Ti6SnPb (Amm2) by SOGGA11 -> computed VBM–CBM gap 0.00 eV
LaSe2 (P21/c), (001) surface, 12.6 Å film by HSE06 -> computed VBM–CBM gap 1.82 eV; vs expt.: LaSe2 (P21/c): band gap 1.06 eV (film, optical transmission)
Be2Y2SiO7 (P-421m), (100) surface, 3.6 Å film by HSE06 -> computed VBM–CBM gap 5.26 eV
HfTiMoNi (F4̄3m), (1 1 0)-oriented surface, 6.6 Å film by HISS -> computed VBM–CBM gap 0.00 eV
Ge4P7N (R3) by TASK -> computed VBM–CBM gap 0.00 eV
CaZrV₂O₈ (I4̄m2) by HISS+SOC -> computed VBM–CBM gap 4.79 eV
Y₄InSe₃ (I4/mmm), (1 0 0)-oriented surface, 5.8 Å film by r²SCAN+rVV10 -> computed VBM–CBM gap 0.00 eV
TaPd₅Al₄ (P4/mmm), (1 1 0)-oriented surface, 6.3 Å film by r²SCAN -> computed VBM–CBM gap 0.00 eV
LiNbO3-type ZnGeO3 (R3c) by HSE06 -> computed VBM–CBM gap 3.69 eV
Sc₆Zr₂Ag (P6̄2m), (101̄0)-oriented surface, 7.3 Å film by HSE06 -> computed VBM–CBM gap 0.00 eV
BaCF (C2/m), (0 1 0)-oriented surface, 10.8 Å film by r²SCAN (remark: doubtful: the cell isn't fully relaxed) -> computed VBM–CBM gap 3.26 eV
WNi₂Ru₂ (C2/m) by vdW-DF3-opt1 -> computed VBM–CBM gap 0.00 eV
TiCo (Pnma), (100) surface, 10.4 Å film by HSE06 -> computed VBM–CBM gap 0.00 eV; vs expt.: bulk TiCo (Pm-3m): band gap 0 eV (a metal, no gap)
Mn₂Fe₃Co₂ (C2/m) by HSE06 -> computed VBM–CBM gap 0.00 eV
Ta₃NbMn₂, (110) slab, about 9 Å thick ({110} on the underlying cubic axes), with Re for the outermost Mn by r²SCAN -> computed VBM–CBM gap 0.00 eV
Mg₅YAg₆ (P2/m), (0 0 1)-oriented surface, 21.3 Å film by HSE06 -> computed VBM–CBM gap 0.00 eV